formula, symmetry, system, measured, method, remark, result
TiTaN₂(101̄0), "P3̄m1, No. 164", thickness t = 12.7 Å, -, r²SCAN+SOC, -, density of states within about 0.2 eV of the Fermi energy 0.572 states/eV per atom
ordered InTe₀.₂₅Se₀.₂₅S₀.₅, "P3m1, No. 156", "Va_{Te}⁰, simulation box of 32 atoms", -, HSE06 hybrid DFT, -, computed largest gap near EF 0.920 eV; computed HOMO-LUMO gap 0.920 eV
LaGd₃O₆, "Pm, No. 6", "Va_{Gd}⁰ (site 2 of 3), simulation box of 30 atoms", -, DFT (PBE), -, total spin moment ms of the cell 55 μ_B; maximum local spin moment 6.757 μ_B
LaCu2Si2, I4/mmm, -, -, PET-MAD-S 1.6 (machine-learned potential), -, ΔHf -0.60 eV atom⁻¹
Al4HfZrC5, R3m, "neutral C vacancy (site 5 of 5), 33-atom cell, from the pure elements", -, PET-OMat-S (machine-learned potential), -, ΔEf 0.64 eV
ordered AlSe₀.₇₅S₀.₂₅, "P3m1, No. 156", "Va_{Al}⁰ (site 2 of 4), 32 atoms per supercell, pure elements as reference", -, vdW-DF-cx, doubtful: it includes the strain energy of another functional's geometry, ΔEf 2.64 eV
ordered Mo₀.₅W₀.₅S₂, "P6̄m2, No. 187", +1.6% biaxial strain in the (0001) plane, "unstrained Mo0.5W0.5S2 (alloy, P63/mmc): band gap 1.4 eV (photoluminescence at ambient conditions)", rev-vdW-DF2, -, computed largest gap near EF 0.668 eV; computed HOMO-LUMO gap 0.668 eV
ZnSc₂S₄, "Fd3̄m, No. 227", -, -, mBJ, -, CBM effective mass 0.42 mₑ
NbSe₂ (niobium(IV) selenide), "P6₃/mmc, No. 194", "nanosheet, 5 layers thick", -, PBE+D3(BJ), -, density of states within about 0.2 eV of the Fermi energy 0.873 states/eV per atom
GeSb₂Se₂Te₂, "R3m, No. 160", "nanosheet, thickness 1 layer", -, vdW-DF-C09, doubtful, CBM depth below vacuum 4.86 eV
Ti₄HgPbC₂, "P6̄m2, No. 187", -, -, r2SCAN meta-GGA, -, density of states within about 0.4 eV of the Fermi energy 0.460 states/eV per atom
LaZn₂(110), "Imma, No. 74", thickness t = 3.9 Å, -, MACE-MPA-0 (machine-learned potential), -, surface energy γ 0.98 J m⁻²
ordered CdSe₀.₂₅Te₀.₇₅, "Pmm2, No. 25", "Cl_{Se}, 1/4 substitution", -, MACE-MPA-0 (machine-learned potential), -, ΔE_sub -0.02 eV
Sc₂AlBP₄, "Cm, No. 8", -, -, r2SCAN meta-GGA, -, isotropic shear modulus μ (Hill approximation) 23.66 GPa; Young's modulus E in the Hill approximation 64.80 GPa; highest Γ-point phonon frequency of the simulation cell 541.7 cm^-1; VRH Poisson's ratio 0.369; longitudinal wave velocity of the polycrystalline aggregate 6.492 km/s; transverse elastic wave velocity in the polycrystal 2.956 km/s
neighborite (sodium magnesium trifluoride), -, "(001) facet, thickness t = 10.7 Å", -, HSE06@PBE, -, ionization potential 9.83 eV
zinc-blende boron nitride(110), -, thickness t = 5.1 Å, -, LAK, doubtful: it includes the strain energy of another functional's geometry, surface energy γ 2.75 J m⁻²